## Pd6HfGe4 (P-6m2)
PET-OMat-S (machine-learned potential) results
softest optical mode frequency at q = 0 (negative if unstable): 66.96 1/cm

## Ge5SiTi6 (C2, No. 5)
SevenNet-l3i5 (machine-learned potential) results
softest optical mode frequency at q = 0 (negative if unstable): 94.45 1/cm

## Ag3PS4 (P-43m, No. 215)
vdW-DF-cx results
softest optical mode frequency at q = 0 (negative if unstable): -28.75 1/cm

## Cd3SeTe2 (I-4m2, No. 119), lattice fixed to that of Hg3SeTe2
DFT-LDA results
softest optical mode frequency at q = 0 (negative if unstable): 20.94 1/cm

## C26H12F6P2S4 (P-1, No. 2)
rVV10 results
softest optical mode frequency at q = 0 (negative if unstable): 17.88 1/cm

## Mn3Fe2Co (Cm)
MACE-MPA-0 (machine-learned potential) results
softest optical mode frequency at q = 0 (negative if unstable): 83.07 1/cm

## IrO6Sr2Ti (C2/m, No. 12)
MACE-MPA-0 (machine-learned potential) results
softest optical mode frequency at q = 0 (negative if unstable): 42.01 1/cm

## Ta2TiW6 (P-31m, No. 162)
EAM (force field) results
softest optical mode frequency at q = 0 (negative if unstable): 85.28 1/cm

## BaLaMg2Ni (P4/mmm, No. 123)
SevenNet-l3i5 (machine-learned potential) results
softest optical mode frequency at q = 0 (negative if unstable): -53.63 1/cm

## LuNiSi (I41md, No. 109)
DFT (PBEsol) results
softest optical mode frequency at q = 0 (negative if unstable): 80.71 1/cm

## rock-salt FNa, ε_biax = +1.6% in the (001) plane
DFT (PBEsol) results
softest optical mode frequency at q = 0 (negative if unstable): 213.9 1/cm
average electronic part of the relative permittivity: 1.877
direction-averaged n(0): 1.370
Δn (ne − no): -0.004
experimental value: unstrained FNa (Fm-3m): electronic permittivity = 1.74; unstrained FNa (villiaumite, Fm-3m): refractive index = 1.3258 (at 589 nm)

## LaPd2Zn2 (I4/mmm, No. 139)
HSE06 hybrid DFT results
softest optical mode frequency at q = 0 (negative if unstable): 78.29 1/cm

## CsLaS2 (R-3m, No. 166), under biaxial strain of +1.6% in the (11-20) plane, other dimensions fixed
DFT (PBEsol) results
softest optical mode frequency at q = 0 (negative if unstable): 49.65 1/cm

## Hg3S4Se2Zn3 (P3m1, No. 156)
PET-OMat-S+D3(BJ) (machine-learned potential) results
softest optical mode frequency at q = 0 (negative if unstable): 14.90 1/cm

## orthorhombic Se2Si, under biaxial strain of +3% in the (001) plane, other dimensions fixed
MACE-MPA-0+D3(BJ) (machine-learned potential) results
softest optical mode frequency at q = 0 (negative if unstable): 38.97 1/cm

## CdHfPd2 (Fm-3m, No. 225)
SevenNet-0 (machine-learned potential) results
softest optical mode frequency at q = 0 (negative if unstable): 47.28 1/cm